orthorhombic plumbous oxide (PbO) (space group Imm2), biaxially strained by +0.8% in the (001) plane / r2SCAN meta-GGA / energy relative to the unstrained cell: 0.564 meV/atom / mean in-plane stress, positive in tension: 0.635 GPa
rhombohedral Bi2Ba3Se6 (space group R-3m) / r²SCAN+rVV10 / volume: 32.5 Å³ per atom
monoclinic TaCa3O4 (space group P2/c) / DFT (PBEsol) / formation energy: -2.56 eV per atom
ScTaP2 (space group P4/mmm) / r2SCAN meta-GGA / formation energy: -1.11 eV per atom
orthorhombic GaAu3Ca2 (space group Pmm2) / DFT (PBEsol) / elastic Debye temperature: 186.1 K
trigonal ordered In0.5Ga0.5Se (space group P3m1), at 2 GPa / DFT-LDA / volume: 24.4 Å³ per atom
orthorhombic BiFr4AsP4 (space group Fmm2) / HSE06 hybrid DFT / theoretical band gap: 0.96 eV
Hf4SiC2As (space group P-6m2) / DFT (PBEsol) (remark: without LO-TO splitting) / highest zone-center phonon frequency: 573 cm⁻¹
cinnabar CdTe (space group P3121), +2.4% biaxial strain in the (10-10) plane / r2SCAN meta-GGA / lowest optical phonon at the zone centre (negative if imaginary): 20.44 cm⁻¹
trigonal Sn2ZrO6 (space group P-31m) / DFT-LDA / theoretical band gap: 3.01 eV
Cu2GeSTe2 (space group Imm2), -1.5% uniaxial strain along [001] / DFT (PBEsol) / lowest optical phonon at the zone centre (negative if imaginary): 50.10 cm⁻¹
CsTiO6I (space group P312) / QSGW / theoretical band gap: 5.65 eV
rhombohedral ZnNiAgSr (space group R3m) / r2SCAN meta-GGA / volume: 22.0 Å³ per atom
rhombohedral ScRbC2S6 (space group R-3) / HSE12s / theoretical band gap: 2.05 eV
hexagonal bismuth selenide bromide (BiSeBr) (space group P63mc), biaxially strained by +2.25% in the (0001) plane / HSE06+D3 / volume: 33.1 Å³ per atom
IrPt2Zn (space group P4/mmm) / r2SCAN meta-GGA / density: 18.51 g/cm³ / mean distance to the nearest neighbour: 2.709 Å / lattice constant a: 3.831 Å / lattice constant c: 3.959 Å / mean distance from the Ir site to its 12 nearest neighbours: 2.739 Å
triclinic CdAgKSeS (space group P-1) / HSE06 hybrid DFT / theoretical smallest direct gap: 3.112 eV
hexagonal InAuTi4N2 (space group P-6m2) / optB88-vdW / density of states within about 0.2 eV of the Fermi level: 0.576 states/eV per atom
orthorhombic ordered Rb0.6Na0.2Li0.2I (space group Imm2) / HISS / volume: 40.3 Å³ per atom
monoclinic In2CdBa2O6 (space group C2/m) / r²SCAN+D3(BJ)-ATM / hole mass (harmonic mean over directions): 1.531 m_e
tetragonal ordered In0.5Al0.5P (space group P-4m2), (110) plane strained biaxially by +1.5%, remaining dimensions unchanged / DD-RSH-CAM / theoretical band gap: 2.21 eV [observed: In0.5Al0.5P (zincblende random alloy, F-43m): smallest direct gap = 2.6 eV (film, low-temperature optical absorption)]
tetragonal ZnCu2Pd2 (space group I4/mmm) / optB88-vdW / volume: 13.6 Å³ per atom
rhombohedral ordered Mg0.8Cd0.2Te (space group R3m) / DFT (PBEsol) / lowest optical phonon at the zone centre (negative if imaginary): 21.72 cm⁻¹ / mean electronic relative permittivity: 6.129 / mean lattice thermal conductivity at 300 K: 5.443 W/(m K) / lattice thermal conductivity across the c axis at 300 K: 6.107 W/(m K) / mean lattice thermal conductivity at 300 K with a single isotope of each element: 5.567 W/(m K) / long-wavelength refractive index (mean over directions): 2.476
cubic SiN2 (space group Pa-3), uniaxial strain ∥ [111]: +1% / r²SCAN+D3(BJ) / energy relative to the unstrained cell: 2.001 meV/atom / uniaxial stress, positive in tension: 8.830 GPa